Calculated properties

[GGA-PBEsol] Cs2I3K [P-3m1, trigonal]: E_form = -1.7 eV/atom
[GGA-PBEsol] Au8CuSn2 [Immm, orthorhombic], C_i^0 defect, 33-atom cell, from the pure elements: E_f = 3.6 eV
[HSE] Ir2Al3 [P-3m1], neutral Al-on-Ir antisite, 45-atom cell, Al-rich (remark: doubtful: it includes the strain energy of another functional's geometry): E_f = -1.7 eV
[GGA-PBEsol] MgZr3 [R-3m], (11-20) surface, 12.7 Å film: vacuum work function = 3.4 eV
[HSE] Sr2IrGe [Amm2]: calculated energy gap = 0.0 eV
[r²SCAN] IrTi2 [I4/mmm, tetragonal]: atomic volume = 15 A^3/atom
[TM] Ag5Al3 [C2/m]: D(E) averaged from about 0.2 eV below to about 0.2 eV above EF = 0.257 states/eV per atom
[HSE] CoRuSc6 [I4/mmm, tetragonal]: D(E) averaged from about 0.4 eV below to about 0.4 eV above EF = 0.526 states/eV per atom, spin polarisation of the electronic states near the Fermi level = 60.60 %, maximum site-projected spin moment = 1.577 μB
[GGA-PBEsol] SrAgAuSiTe3Se [P1]: E_form = -0.5 eV/atom
[r²SCAN] iron metagermanate clinopyroxene [C2/c, monoclinic]: separation of the closest pair of atoms = 1.726 Å
[LDA] HfPtGa6 [R-3m], neutral Hf interstitial, 32-atom cell: D(E) averaged from about 0.4 eV below to about 0.4 eV above EF = 0.349 states/eV per atom
[HSEsol] CoIr3Si2 [Pmc2_1, orthorhombic]: net magnetization = 0.2 μ_B/atom
[MACE-MPA-0 (machine-learned potential)] C2N3Ta4W [P3m1, trigonal], V_N^0 defect (site 1 of 3), 40-atom cell, from the pure elements: E_f = 3.1 eV
[HSE] Al3GaIn2N6 [Pm, monoclinic], Si_N defect (site 2 of 6), 16.7% Si (remark: doubtful): total spin magnetic moment of the cell = 0.500 μB, maximum site-projected spin moment = 0.203 μB
[GGA-PBEsol] SZr3 [Cmcm, orthorhombic]: ΘD (elastic) = 364.8 K
[GGA-PBEsol] Co2Rh7(10-10) surface [P-31m, trigonal], 7.9 Å film (remark: not the ground state): E_surf = 2.7 J m⁻²
[vdW-DF3-opt2] Al2CoCu2PtZr2 [P-4m2, tetragonal]: D(E) averaged from about 0.4 eV below to about 0.4 eV above EF = 0.597 states/eV per atom
[mTASK] ZnIn8, (100) film, about 10 Å thick ({110} on the underlying cubic axes), with Hg for the outermost In: D(E) averaged from about 0.2 eV below to about 0.2 eV above EF = 0.329 states/eV per atom
[GGA-PBEsol] BiHfSbZr [P-3m1, trigonal] (remark: without LO-TO splitting): maximum zone-center phonon frequency (no LO-TO splitting) = 222 cm-1
[HSE06+D3(BJ)] ClRhTe [C2/m, monoclinic]: calculated direct gap Eg,dir = 1.719 eV [lab value: band gap = 0.7 eV (295 K, transmission EELS excitation onset)]
[r2SCAN+rVV10] Fe8Mo3Sc [P3m1, trigonal], V_Mo^0 defect (next to 12 Fe and 4 Mo), 36-atom cell, from the pure elements (remark: doubtful): E_f = 3.5 eV
[HSE] CuMgPd2(1 1 0) surface [Fm-3m, cubic], 8.6 Å film (remark: doubtful): vacuum work function = 4.2 eV
[LDA] Au3Cu [Pm-3m, cubic]: D(E) averaged from about 0.4 eV below to about 0.4 eV above EF = 0.298 states/eV per atom
[PBEsol+DMFT] Mo4NbTa2W2 [C2/m, monoclinic]: largest lasting magnetic moment of any d shell in the paramagnetic regime = 0.072 μB, largest instantaneous d-shell moment m_inst = 1.738 μB, quasiparticle mass renormalisation = 1.048